Computed values

Formula & Symmetry & Theory & G [GPa] & E-modulus [GPa] & ν & ρ [g cm⁻³] & B [GPa] & A^U & experiment \\
\hline
sarcopside-type Co3(PO4)2 & - & r2SCAN+U & 48.4 & 126 & 0.30 & 4.18 & 99.8 & 0.55 & density 3.8 g/cm³ (monoclinic), bulk modulus 75 GPa (farringtonite-type monoclinic, 300 K, high-pressure powder XRD) \\
Sr5As3F & I4/mcm, no. 140 & r2SCAN+rVV10 & 26.6 & 66.1 & 0.24 & 4.45 & 42.6 & 0.19 & - \\